Computed values

TlZnInI2Br4 (C2) by TM (remark: doubtful: the cell isn't fully relaxed) => harmonic average of the effective mass of holes over crystal directions 0.766 mₑ
Ba2Cd2Au4ZnCu (C222) by PET-MAD-S 1.6 (machine-learned potential) => lowest zone-center optical phonon frequency (negative if imaginary) 26.62 cm^-1
triclinic Ca2V2O7 (#2) by PBEsol => mean atomic volume 13.0 Å³/atom
trigonal Hf2NbC3 (#164) by HSE06 (remark: without LO-TO splitting) => highest-frequency Γ mode without LO–TO splitting 670 cm^-1
triclinic As4S3O (#1), (001)-plane biaxial strain: +3% by rVV10 (remark: without LO-TO splitting) => highest-frequency Γ mode without LO–TO splitting 443 cm^-1
orthorhombic LuSc2InN4 (#47) by HSEsol => calculated lowest direct bandgap 1.649 eV
Rb3NbSe3Te (R3m) by PBEsol => bulk modulus 15 GPa
tetragonal Y2TiNbGe2 (#115) by r2SCAN+D3(BJ) => mean atomic volume 20.7 Å³/atom
LaAg3Si (I4mm) by PET-OMat-S (machine-learned potential) => lowest zone-center optical phonon frequency (negative if imaginary) 58.24 cm^-1
hexagonal ZnO (#186) by r2SCAN => lattice parameter along the a axis 3.222 Å, lattice parameter c 26.25 Å, calculated density 5.727 g/cm3, mean nearest-neighbour (NN) spacing 1.971 Å; vs experimental value: ZnO (zincite, P63mc): density = 5.6 g/cm³
hexagonal TiNbSiC (#186) by PBEsol => elastic constant C33 344.1 GPa, elastic constant C44 160.6 GPa, Poisson's ratio (Voigt–Reuss–Hill average) 0.283, aggregate compressional wave velocity VP 7.620 km/s, transverse wave speed cT in a polycrystalline solid 4.192 km/s, θD^el 590.7 K
zinc-blende LiI by HSE06+BSE => exciton binding energy (lowest direct state) 0.544 eV, optical gap (lowest bright exciton) 4.864 eV, refractive index n at 589 nm with electron-hole interaction 2.042; vs experimental value: LiI (Fm-3m): refractive index = 1.955 (at 589.3 nm)
rhombohedral NaLaSe2 (#166) by PBEsol => calculated density 4.797 g/cm3, mean nearest-neighbour (NN) spacing 3.005 Å, lattice parameter along the a axis 4.329 Å, lattice parameter c 20.47 Å, avg. NN distance at the La site (6 neighbors) 2.983 Å; vs experimental value: a = 4.35, c = 20.808 Å (powder X-ray diffraction)
tetragonal LaAu2Cd2 (#139) by PET-OMat-S (machine-learned potential) => elastic constant C11 70.21 GPa, elastic constant C12 75.90 GPa, elastic constant C13 63.99 GPa, elastic constant C33 102.4 GPa, elastic constant C44 21.79 GPa
MgCd2Hg2Te5 (Imm2) by r2SCAN50 => calculated bandgap energy 3.31 eV
D019 Ti3Sn (P63/mmc) by MACE-MPA-0 (machine-learned potential) => mean atomic volume 17.9 Å³/atom